DFT results

* wurtzite GaAs (P6$_3$mc), uniaxially strained by +1.5% along [0001]: DFT (PBEsol) mean transverse strain ε$_{trans}$ -0.256 %
* Se (Pm$\bar{3}$m), under biaxial strain of +3.6% in the (001) plane: DFT (PBE) mean atomic volume 24 Å³/atom; vs expt.: unstrained Se (P21/c): volume 30.13 Å³/atom (diffraction)
* platinum selenide PtSe$_2$, 2D sheet, both in-plane lattice constants changed by +3%: DFT (PBE) theoretical band gap 1.2 eV
* cubic TiBaO$_3$, under biaxial strain of +1.5% in the (110) plane: hybrid DFT (HSE06) theoretical minimum direct energy gap 2.963 eV; vs expt.: unstrained TiBaO3 (Pm-3m): band gap 3.41 eV (thermal gap from high-temperature equilibrium conductivity (above 600 C), conductivity minimum vs PO2)
* scandium aluminum oxide ScAlO$_3$ (R3m), uniaxially strained by +1% along [11$\bar{2}$0]: PET-MAD-S 1.6 (machine-learned potential) mean atomic volume 10 Å³/atom; vs expt.: unstrained ScAlO3 (Pnma): volume 9.30 Å³/atom (293 K, diffraction)
* magnesium zinc tin oxide MgZnSn$_2$O$_6$ (R3), under biaxial strain of +0.75% in the (0001) plane: PBE0@PBE theoretical minimum direct energy gap 4.573 eV
* LiGaO2 (Pna21): DFT (PBE) theoretical band gap 3.2 eV; vs expt.: band gap 5.6 eV (orthorhombic)
* copper iron hafnium oxide CuFeHf$_2$O$_6$ (R3): r2SCAN+rVV10 (remark: doubtful: it includes the strain energy of another functional's geometry) formation energy -2.6 eV per atom
* TlBi2 (P6/mmm): DFT (PBE) density of states within about 0.2 eV of the Fermi energy 0.505 states/eV per atom, mean Fermi velocity ⟨v$_F$⟩ 10.14 10⁵ m/s
* Pd2GeSi (P21), +2.4% biaxial strain in the (001) plane: SCAN density of states within about 0.2 eV of the Fermi energy 0.322 states/eV per atom
* ScBN$_2$ (P$\bar{3}$m1), constrained to the AlBN$_2$ lattice: rev-vdW-DF2 (remark: doubtful) density of states within about 0.2 eV of the Fermi energy 0.514 states/eV per atom
* Sb$_2$S$_3$, 2D sheet: PET-MAD-S 1.6 (machine-learned potential) (remark: without LO-TO splitting) highest-frequency Γ mode without LO–TO splitting 278 cm-1
* Ge$_5$Si (P3m1): PBE0 theoretical minimum direct energy gap 1.730 eV
* L12 MnPt3 (Pm-3m), spins ferromagnetic: DFT (PBEsol) formation energy -0.3 eV per atom
* HfVSe4 (P2/m), -0.75% biaxial strain in the (100) plane: PBE+D3(BJ) (remark: doubtful: the average over energy may be far from the value at the Fermi level itself, and can even change the other way) density of states within about 0.2 eV of the Fermi energy 0.449 states/eV per atom, spin polarization near the Fermi level 66.95 %
* tungsten titanium molybdenum silicide W$_3$Ti$_4$MoSi$_8$ (Pm): DFT (PBEsol) density of states within about 0.4 eV of the Fermi energy 0.625 states/eV per atom
* intermetallic TiReFeCo (P4mm): DFT (LDA) unit cell dimension a 2.944 angstrom, cell length c 5.651 angstrom, ρ 11.83 g cm⁻³, average distance from each atom to its closest neighbor 2.448 angstrom
* barium iron niobium oxide Ba$_2$FeNbO$_6$ (P4/mmm), under biaxial strain of +1.6% in the (110) plane: DFT (PBEsol) strain component in the direction normal to (110) -0.899 %
* TaNbCN (P4/mmm), +2.4% biaxial strain in the (100) plane, other dimensions held: WC density of states within about 0.2 eV of the Fermi energy 0.423 states/eV per atom, mean Fermi velocity ⟨v$_F$⟩ 8.026 10⁵ m/s
* TaNbO5 (Cm), -2.25% biaxial strain in the (001) plane: DFT (r2SCAN) unit cell dimension a 8.188 angstrom, unit-cell parameter b 6.656 angstrom, cell length c 5.537 angstrom, ρ 4.884 g cm⁻³, average distance from each atom to its closest neighbor 1.847 angstrom, shortest Ta nearest-neighbour distance 1.820 angstrom
* potassium lanthanum hafnium oxide KLaHf$_2$O$_6$ (Amm2): DFT (r2SCAN) mean atomic volume 14 Å³/atom
* potassium selenide K$_2$Se (Fm$\bar{3}$m), constrained to the K$_2$S lattice: PBE0@PBE theoretical minimum direct energy gap 4.514 eV
* GaBPAs (R3m): PET-MAD-S 1.6 (machine-learned potential) formation energy -0.1 eV per atom
* α-quartz SiO$_2$, at p = 1.5 GPa: DFT (PBEsol) minimum optical phonon frequency ω$_{min}$ at the Γ point (imaginary modes negative) 129.2 cm-1, mean high-frequency relative permittivity 2.541, static refractive index n(0) averaged over directions 1.594, Δn (n$_e$ − n$_o$) 0.011; vs expt.: SiO2 (quartz (amethyst), P3121) at ambient pressure: size of the birefringence 0.009 (single crystal); SiO2 (quartz, P3121) at ambient pressure: refractive index 1.544 (optical frequencies); SiO2 (α-quartz, P3121) at ambient pressure: electronic permittivity 2.4